Calculated properties

Crystal & Symmetry & System & measured & Theory & Incompressibility [GPa] \\
\hline
CrSiB & #63 & non-spin-polarized & - & DFT-r2SCAN & 257 \\
Ni2RhPtZn4 & I4/mmm & - & - & DFT-r2SCAN & 184 \\
RbSc2Cl2F5 & I4/mmm & - & - & r2SCAN+rVV10 & 30 \\
orthorhombic tungsten monoboride & - & - & WB (I41/amd): bulk modulus = 381 GPa (powder, radial X-ray diffraction in a diamond anvil cell to 36 GPa) & DFT-r2SCAN & 361 \\
lithium aluminum selenide & #33 & - & - & DFT-PBE & 36 \\
LuNi4Cd & F-43m & - & - & DFT-r2SCAN & 154 \\
NaNi3CoO8 & P-3m1 & - & - & r2SCAN+rVV10 & 94 \\
MnTiO2F2 & #47 & - & - & r2SCAN+U & 141 \\
Li2SrCaBi2 & #164 & - & - & DFT-r2SCAN & 33 \\
PrRe2Os2B4 & P-4 & - & - & DFT-PBE & 253 \\
Th4U3Tc3 & #186 & non-spin-polarized & - & DFT-r2SCAN & 85 \\
SrOs2Ge2 & I4/mmm & - & - & DFT-r2SCAN & 103 \\